Compound & Space group & Case & Method & Remark & Result & measured \\
\hline
Cu2SnCl6 & R3 & +1.5% biaxial strain in the (0001) plane & r2SCAN+D3(BJ)-ATM+SOC & - & cell volume per atom 24 Å³/atom & - \\
Ag3 Na1 Se4 Zr1 & P-43m & - & r2SCAN+rVV10 & - & formation energy -0.8 eV atom⁻¹ & - \\
VGeO4 & I-4 & - & PET-OMat-S (machine-learned potential) & - & B_0 17 GPa & - \\
Cd1 Co1 Mn1 Ni1 & F-43m & - & PET-OMat-S (machine-learned potential) & - & formation energy 0.1 eV atom⁻¹ & - \\
Zn2ScNO2 & Cmc21 & - & MACE-MPA-0 (machine-learned potential) & - & lowest zone-centre optic mode frequency (negative when imaginary) 107.7 cm-1 & - \\
Mn3FeAl4 & P4/mmm & +3% biaxial strain in the (110) plane, other dimensions held & DFT (PBEsol) & doubtful & maximum first-shell bond length around manganese 3.253 angstrom & - \\
AgAuSn4 & P4/mmm & - & DFT (PBEsol) & - & lowest zone-centre optic mode frequency (negative when imaginary) 36.01 cm-1 & - \\
Co2 Fe1 Pd1 & P4mm & - & AM05+SOC & - & magnetization M 1.6 μB per atom & - \\
indium orthovanadate & Pnc2 & - & DD-PBE0 & - & calculated direct gap E_g,dir 3.981 eV & - \\
Be1 Mg1 Te4 Zn2 & P-42m & - & DFT (r2SCAN) & - & formation energy -0.6 eV atom⁻¹ & - \\
Pd2 Ta3 & I4/mmm & - & hybrid DFT (HSE06) & - & formation energy -0.4 eV atom⁻¹ & - \\
Be1 S4 Zn3 & P-43m & +1.6% uniaxial strain along [001] & DFT (r2SCAN) & - & lowest zone-centre optic mode frequency (negative when imaginary) 97.10 cm-1; one-third of the trace of the high-frequency dielectric tensor 5.315; mean long-wavelength refractive index 2.305; extraordinary minus ordinary refractive index 0.016 & - \\
Ir1 Na1 Te2 & P-3m1 & - & LDA (VWN) & - & hole effective mass (harmonic mean over directions) 0.493 m_0 & - \\
Ti3C2Ge MAX phase & - & -1.6% biaxial strain in the (0001) plane & DFT (PBEsol) & - & cell volume per atom 12 Å³/atom & - \\
InGa2BAs2P2 & Cm & - & hybrid DFT (HSE06) & - & calculated band gap E_g 1.0 eV & - \\
Nb1 O6 Sn1 Ta1 & Cm & -1% biaxial strain in the (001) plane & SevenNet-l3i5 (machine-learned potential) & - & lowest zone-centre optic mode frequency (negative when imaginary) -63.76 cm-1 & - \\
Be1 Mg1 P4 Si2 & I-4 & - & DFT (PBEsol) & - & formation energy -0.4 eV atom⁻¹ & - \\
lead bismuth oxyiodide & I4mm & - & DSH & - & calculated direct gap E_g,dir 3.419 eV; optical transition energy (median) 6.505 eV & - \\
rhombohedral potassium niobium oxide & - & +2.4% biaxial strain in the (11-20) plane & DFT (r2SCAN) & - & lowest zone-centre optic mode frequency (negative when imaginary) 161.4 cm-1; directionally averaged lattice thermal conductivity κ_L at 300 K 7.764 W/(m K); basal-plane (⊥ c) lattice thermal conductivity at T = 300 K 8.195 W/(m K); lattice contribution to the c-axis thermal conductivity at 300 K 6.901 W/(m K); isotropic average of the lattice thermal conductivity tensor at 300 K in the absence of isotopic disorder 7.802 W/(m K) & unstrained KNbO3 (orthorhombic, Amm2): thermal conductivity 4 W/(m K) \\
calcium metavanadate & C2/m & -1.5% biaxial strain in the (001) plane & PET-MAD-S 1.6 (machine-learned potential) & - & ΔE vs. the undeformed cell 1.883 meV/atom; average in-plane stress (tensile positive) -1.311 GPa & - \\
Ag2 Mg1 Se4 Sn1 & I-42m & - & DFT (r2SCAN) & - & calculated band gap E_g 0.5 eV & - \\
Cd1 Mg2 P2 & P3m1 & - & DFT (PBEsol) & - & lowest zone-centre optic mode frequency (negative when imaginary) 114.5 cm-1 & - \\
aluminium nitride & - & -0.8% biaxial strain in the (11-20) plane & DFT (LDA) & - & cell volume per atom 10 Å³/atom & unstrained AlN (P63mc): volume 10.43 Å³/atom (diffraction) \\
Hf1 S2 Te2 Zr1 & Cm & - & HSE06+D3(BJ) & doubtful: the gap is so narrow that the bands may be crossed or inverted & calculated band gap E_g 0.1 eV & - \\
La2 O6 Sr1 Ti1 & R-3 & - & PBEsol0 & - & calculated band gap E_g 5.5 eV & - \\
Ge2 Mg1 Sr1 Zn2 & C2/m & - & DFT (r2SCAN) & - & cell parameter a 7.385 angstrom; b-axis length 4.277 angstrom; c-axis lattice parameter 7.901 angstrom; calculated density 5.163 g/cm³; avg. NN distance r_NN 2.680 angstrom; average distance from Sr to its 14 nearest neighbors 3.453 angstrom & - \\
Ag2 Mg1 Sn1 Te4 & I-4 & +2.4% uniaxial strain along [100] & MACE-MPA-0 (machine-learned potential) & - & cell volume per atom 35 Å³/atom & - \\
La2CaNi2 & Cmmm & - & DFT (r2SCAN) & - & electrical resistivity at 300 K 60 μΩ-cm & - \\
L12 TaRh3 & Pm-3m & -2.4% uniaxial strain along [110] & DFT (r2SCAN) & - & cell volume per atom 14 Å³/atom & unstrained TaRh3 (Pm-3m): volume 14.38 Å³/atom (diffraction) \\
InAsS & P21/m & +1.6% uniaxial strain along [100] & r2SCAN+SOC & - & cell volume per atom 22 Å³/atom & - \\
CsNaPtH2 & R3m & - & DFT (PBEsol) & - & cell volume per atom 27 Å³/atom & - \\
Cu2 Fe1 Sn4 & I4/mmm & - & HSE03 & without LO-TO splitting & highest phonon wavenumber at q = 0 (without LO–TO splitting) 182 cm-1 & - \\